Simulation summary

Bi2Mn2O3Se2 (I4/mmm, No. 139); r²SCAN; atomic volume 17.1 Å3/atom
YHSe (P4/nmm, No. 129); r²SCAN; atomic volume 16.9 Å3/atom
Mn4Co3Ni2Al6 (I4/mmm, No. 139); r²SCAN; E_form -0.42 eV/atom
tetragonal LiMnO2 (I41/amd); r2SCAN+U; E_form -2.16 eV/atom [lab value: formation enthalpy -836.3 kJ/mol]
K2NiF4-type Ba2ZrO4; r²SCAN; calculated density 6.02 g/cm^3; energy above the convex hull of competing phases -9 meV atom⁻¹; cohesive energy per atom 6.40 eV/atom
MnNi3Ga (I4mm, No. 107); r²SCAN; calculated density 8.60 g/cm^3; energy above the convex hull of competing phases 28 meV atom⁻¹; cohesive energy per atom 4.31 eV/atom; D(EF) 0.56 per eV per atom
BaFeO2F (P4/mmm, No. 123); r²SCAN; highest magnetic moment on any atom 3.78 μB; magnetisation μ0M 0.00 T; FM stabilisation energy against the most favourable competing order -184 meV per magnetic atom [lab value: BaFeO2F (6H hexagonal perovskite, P63/mmc): ordered moment 3.32 μB (for Fe, 300 K, neutron powder diffraction)]
NaCl-type thorium monophosphide; r²SCAN; calculated density 8.64 g/cm^3; energy above the convex hull of competing phases -310 meV atom⁻¹; cohesive energy per atom 6.40 eV/atom; D(EF) 0.60 per eV per atom [lab value: density 8.813 g/cm³ (X-ray), cohesive energy 1270 kJ/mol (heats of formation)]
LaMnSbO (P4/nmm, No. 129); GGA-PBE; E_form -1.70 eV/atom
Be4Co3S7 (C2, No. 5); r²SCAN; highest magnetic moment on any atom 2.28 μB; magnetisation μ0M 0.00 T; FM stabilisation energy against the most favourable competing order -107 meV per magnetic atom
LaMnSiF (P4/mmm, No. 123); r²SCAN; calculated density 5.52 g/cm^3; energy above the convex hull of competing phases 23 meV atom⁻¹; cohesive energy per atom 5.07 eV/atom; D(EF) 0.41 per eV per atom
MnBiAsO (P4/nmm, No. 129); r2SCAN+rVV10; highest magnetic moment on any atom 3.84 μB; magnetisation μ0M 0.00 T; FM stabilisation energy against the most favourable competing order -494 meV per magnetic atom
BaLuMgO2(BO3) (P4bm, No. 100); r²SCAN; atomic volume 11.9 Å3/atom
C1b MnNiSb; r²SCAN; misfit strain ε on the MgAl2O4(001) substrate (optimal simple match with symmetry preserved) 2.9 %
manganese monochloride (Pm-3m, No. 221); r2SCAN+U+rVV10; atomic volume 21.5 Å3/atom
MnCo5BeSi (P4/mmm, No. 123); r²SCAN; highest magnetic moment on any atom 3.10 μB; magnetisation μ0M 1.38 T; magnitude of the spin polarisation of the Fermi-level density of states 69 %; FM stabilisation energy against the most favourable competing order 111 meV per magnetic atom
MnFe6PtN2 (P4/mmm), transition: Curie; PBE linear response; Curie-Weiss temperature from linear response 920 K
silver ferrite (I-42d, No. 122); r2SCAN+U; net magnetization 0.00 μB/atom
iron(III) fluoride (Fd-3m, No. 227); r2SCAN+U; net magnetization 0.00 μB/atom
Mn5Ir2PtTe2 (P4/nmm, No. 129); r²SCAN; E_form -0.52 eV/atom
KMnSb (P4/nmm, No. 129); GGA-PBE; calculated density 4.08 g/cm^3; energy above the convex hull of competing phases 58 meV atom⁻¹; cohesive energy per atom 2.73 eV/atom
Heusler Ni2MnSb (Fm-3m), double counting: fixed, kelvin: 600; PBEsol+DMFT at 600 K with a fixed double counting; percentage of magnetic-ion-derived states at the poorer edge of the DMFT gap Eg, reported as 0 if Eg is zero or set by a wide band 0.0 %
rhombohedral lanthanum ferrite; r²SCAN; net magnetization 0.00 μB/atom [lab value: LaFeO3 (orthorhombic perovskite, Pnma): saturation moment per atom 0.0088 μB (single crystal, in a saturating field, weak ferromagnetic moment of canted antiferromagnet, bulk)]
Ba2CuTeO6 (I4/mmm, No. 139); r²SCAN; E_form -2.00 eV/atom